PBEsol run on HgSnN2 in R3m, -2.4% uniaxial strain along [11-20] finished: mean transverse strain ε_trans = 0.902 %
PBEsol run on InGaN2 in P-4m2 finished: crystallographic density D_x = 6.627 g/cm3, mean nearest-neighbor separation = 2.014 Å, a-axis lattice constant = 3.336 Å, length of lattice vector c = 4.784 Å, mean N-site bond distance (CN = 4) = 2.056 Å
PBE run on InSe, sheet, +1.6% uniaxial strain in its plane, at right angles to a shortest lattice vector finished: E_vac − E_VBM = 5.91 eV
r2SCAN run on Cd2AsI in P-6m2 finished: density of states within about 0.2 eV of the Fermi energy = 0.182 states/eV per atom, mean magnitude of the group velocity on the Fermi surface = 4.657 10⁵ m/s
PBE+D3 run on In2GaAlSb4 in P-4m2 finished: lowest ω_opt(Γ) (< 0 if imaginary) = -118.4 cm^-1
r2SCAN+rVV10 run on Mo3ReS4Se4 in P3m1, biaxially strained by +1% in the (0001) plane (remark: doubtful) finished: density of states within about 0.4 eV of the Fermi energy = 0.277 states/eV per atom
rVV10 run on GeO in Cmce finished: calculated energy gap = 1.82 eV
PBE run on ScTaV2Re2 in Imm2, at 12 GPa finished: density of states within about 0.2 eV of the Fermi energy = 0.449 states/eV per atom
PBE run on ZrTi3O8 in Cm, biaxially strained by +1.6% in the (100) plane finished: strain-induced change in total energy = 4.704 meV/atom, half-trace of the in-plane stress tensor (compression negative) = 3.570 GPa
PBE run on LiAg3O2 in Ibam, biaxially strained by +2% in the (001) plane finished: average volume per atom = 14.9 Å³/atom [experimental value: unstrained LiAg3O2 (Ibam): volume 14.10 Å³/atom (diffraction)]
TPSS run on CsRbAgAsCl6 in F-43m finished: calculated energy gap = 1.34 eV
PBE run on Ga2ScAlO6 in P4/mmm finished: average volume per atom = 11.9 Å³/atom
PBEsol run on TiPtSe2Te2, free-standing 2D crystal, uniaxial Δa/a_0 = +1%, with a the shortest lattice vector finished: density of states within about 0.2 eV of the Fermi energy = 0.334 states/eV per atom, strain-induced change in total energy = 0.392 meV/atom, in-plane uniaxial stress (+ tensile, − compressive) = 0.451 N/m
PET-OMat-S (machine-learned potential) run on LaN (lanthanum nitride) in Fm-3m, lattice parameters set to TmN values finished: incompressibility = 306 GPa [experimental value: LaN (rocksalt (B1), Fm-3m): bulk modulus 135 GPa (powder, 300 K, high-pressure XRD)]
MS2 run on TiWO4 in I-4m2 finished: density of states within about 0.2 eV of the Fermi energy = 0.301 states/eV per atom
PBEsol run on cubic barium zirconate in Pm-3m finished: ν_H = 0.250, isotropic aggregate V_P = 6.836 km/s, transverse acoustic velocity v_T in polycrystalline form = 3.949 km/s, θ_D from the mean sound velocity = 533.9 K [experimental value: Poisson's ratio 0.31, Debye temperature 544 K (from elastic constants, ultrasonic pulse echo)]
PBEsol run on BaSrSb4O12 in P2/m, +2.25% uniaxial strain along [100], other dimensions held finished: mean nearest-neighbor separation = 2.084 Å, minimum distance from Sb to its nearest neighbors = 2.004 Å, d_max from Sb to its first coordination shell = 2.038 Å
optB88-vdW run on NbCl4 (niobium tetrachloride) in C2/m, under 1 GPa pressure finished: average volume per atom = 23.5 Å³/atom [experimental value: NbCl4 (C2/m) at ambient pressure: volume 24.57 Å³/atom (diffraction)]
LDA run on LiOH in P4/nmm, -0.75% uniaxial strain along [100] finished: direction-averaged optical dielectric constant = 2.427, directionally averaged long-wavelength refractive index = 1.558 [experimental value: unstrained LiOH (tetragonal, P4/nmm): refractive index 1.46 (at 589 nm, single value for anisotropic crystal)]
HSEsol run on Al6N5P in Cm finished: calculated lowest direct bandgap = 1.641 eV
PBE run on LiMnOS in R3m, under 8 GPa pressure finished: calculated energy gap = 0.00 eV
PBE run on Sn2GeSi5 in Cm, +1.6% uniaxial strain along [001] finished: average volume per atom = 24.6 Å³/atom
PET-MAD-S 1.6 (machine-learned potential) run on TaNb5AsP5 in Cm finished: average volume per atom = 16.2 Å³/atom
SevenNet-l3i5+D3(BJ) (machine-learned potential) run on BaSrTi2O6 (BST50) in Amm2, biaxially strained by +2.4% in the (001) plane, cell otherwise fixed finished: strain-induced change in total energy = 15.18 meV/atom, half-trace of the in-plane stress tensor (compression negative) = 7.599 GPa